CaAg (Cmcm, No. 63) by MACE-MPA-0 (machine-learned potential) => mean atomic volume 27.4 Å³ per atom [expt.: volume = 27.05 Å³/atom (diffraction)]
ScGaIn2O6 (R3, No. 146) by DFT (LDA) => mean atomic volume 11.3 Å³ per atom
Hf2TaTiSi8 (Pm, No. 6) by PET-MAD-S 1.6 (machine-learned potential) => formation energy -0.49 eV per atom
TaSn2S3Se3, neutral Sn-site vacancy (V_{Sn}) (next to 2 S and 4 Se) in a sheet, 27-atom simulation cell by DFT-PBE => DOS within ~0.4 eV of EF 0.211 states/eV per atom